Calculated properties

- zinc metasilicate (Imm2, No. 44), biaxial ε∥ = +2.4%, (100) plane: rigid-ion Morse (force field) strain-induced change in total energy 10.94 meV/atom, average in-plane normal stress (+ tensile, − compressive) 7.586 GPa
- Cr3Si-type Nb₃Si: PET-OMAD-S (machine-learned potential) cell volume per atom 16 A^3/atom [lab value: Nb3Si (Pm-3m): volume 18.79 Å³/atom (diffraction)]
- CoV₂ (Fm3̄m, No. 225): PET-OMat-S (machine-learned potential) (remark: without LO-TO splitting) highest optical phonon frequency at Γ 217 1/cm
- TaNb₂MoCo₈ (R3m, No. 160): DFT-PBE average DOS within approximately ±0.4 eV of the Fermi level 1.471 states/eV per atom, highest spin magnetic moment among all atomic sites 0.004 Bohr magnetons